{"compound": "ZnScGaO₄", "space_group": "R3m, no. 160", "method": "BLYP", "electron band mass [m0]": 0.36}
{"compound": "WNbS₄", "space_group": "P2₁/m, no. 11", "system": "pressure: 6 GPa", "method": "PBE+D3(BJ)", "a-axis lattice constant [Å]": 5.609, "b-axis lattice constant [Å]": 3.194, "c-axis length [Å]": 11.33, "calculated density [g cm⁻³]": 6.705, "average nearest-neighbor distance [Å]": 2.415, "avg. NN distance at the Nb site (8 neighbors) [Å]": 2.628}
{"compound": "lutetium niobate (LuNbO₄)", "space_group": "P4̄m2, no. 115", "method": "revPBE", "directionally averaged hole effective mass (harmonic mean) [m0]": 1.433}
{"compound": "Sn₄C₃Ge", "space_group": "P4̄3m, no. 215", "method": "PBE+D3(BJ)", "remark": "without LO-TO splitting", "highest phonon wavenumber at q = 0 (without LO–TO splitting) [1/cm]": 505}
{"compound": "BST50 (BaSrTi₂O₆)", "space_group": "P4/mmm, no. 123", "system": "[100] axis strained uniaxially by +1.2%", "method": "rigid-ion Morse (force field)", "atomic volume [Å³/atom]": 12.5}
{"compound": "Co₅Pd₃", "space_group": "P6̄m2, no. 187", "system": "[0001] axis strained uniaxially by +0.5%", "method": "MEAM (force field)", "strain energy [meV atom⁻¹]": 0.246, "σ_uniaxial (tensile > 0) [GPa]": 1.246}
{"compound": "La₂Lu₂N₃F₃", "space_group": "Pm, no. 6", "system": "(001) in-plane biaxial strain of +2%", "method": "PBEsol", "atomic volume [Å³/atom]": 15.7}
{"compound": "rutile titanium dioxide", "space_group": "P4₂/mnm, no. 136", "system": "(001) in-plane biaxial strain of +1.5%", "measured": "unstrained TiO2 (anatase, I41/amd): hole mass = 0.8 m_e (298 K)", "method": "LDA", "directionally averaged hole effective mass (harmonic mean) [m0]": 5.545, "strain energy [meV atom⁻¹]": 5.159, "mean in-plane stress σ∥ (positive = tensile) [GPa]": 5.711}
{"compound": "TaWN₂", "space_group": "P3̄m1, no. 164", "method": "PBE", "calculated density [g cm⁻³]": 15.44, "average nearest-neighbor distance [Å]": 2.210, "a-axis lattice constant [Å]": 2.887, "c-axis length [Å]": 5.853, "avg. NN distance at the W site (6 neighbors) [Å]": 2.203}
{"compound": "WMoS₄", "space_group": "Cm, no. 8", "system": "(100) plane strained biaxially by -3.6%, remaining dimensions unchanged", "method": "PBE+D3(BJ)", "remark": "doubtful", "electron band mass [m0]": 0.44}
{"compound": "Ba₂CoVO₆", "space_group": "Pmm2, no. 25", "method": "HSE06", "magnetization M [μ_B/atom]": 0.30}
{"compound": "Co₂NiSi₆", "space_group": "P3̄m1, no. 164", "system": "(112̄0) in-plane biaxial strain of +2.4%", "method": "r2SCAN", "density of states within about 0.2 eV of the Fermi energy [states/eV per atom]": 0.225}
{"compound": "InGaN₂", "space_group": "P3m1, no. 156", "system": "(101̄0) in-plane biaxial strain of +0.5%", "measured": "In0.5Ga0.5N (alloy, wurtzite, P63mc): band gap = 1.75 eV (film, 295 K, optical absorption)", "method": "PBE", "theoretical minimum vertical band gap [eV]": 0.147}
{"compound": "CaHgZnO₃", "space_group": "Cm, no. 8", "system": "pressure: 8 GPa", "method": "PBEsol", "atomic volume [Å³/atom]": 12.2}
{"compound": "Cd₃S₂Se", "space_group": "P3̄m1, no. 164", "method": "LDA", "atomic volume [Å³/atom]": 20.0}
{"compound": "M'-YTaO4", "space_group": "P2/c", "measured": "volume = 12.25 Å³/atom (diffraction)", "method": "PET-MAD-S 1.6 (machine-learned potential)", "atomic volume [Å³/atom]": 12.3}